First-principles data

orthorhombic NbNiP (space group #62) by HSE06 hybrid DFT → calculated bandgap energy 0.0 eV
orthorhombic Sr2WO5 (space group #62) by r2SCANh → calculated bandgap energy 4.2 eV; vs expt.: Sr2WO5 (Pna21): band gap 4.0 eV (powder, UV-vis diffuse reflectance)
langasite-type Ca3Al3TaSi2O14, H in an interstitial position by derived from the study of a defect (r2SCAN, against HSE06's band edges), and from the study of self-trapping (r2SCAN, with the carrier's self-interaction removed) → energy to replace an electron hole with H⁺ -1.26 eV
tetragonal Mg15Hf16RuN32 (space group #115) by r2SCANh → atomic volume 11 Å^3/atom
Cs2RuIr7Te16 (space group Pm) by r2SCAN+rVV10 → ΔHf -0.4 eV per atom
changchengite (BiIrS) by HSE06 hybrid DFT → calculated bandgap energy 1.4 eV
monoclinic Al2Si2O7 (space group #12) by HSE06 hybrid DFT → calculated Eg (direct) 7.30 eV
orthorhombic Cu2MoO4 (space group #36) by r2SCAN+U → bulk modulus 83 GPa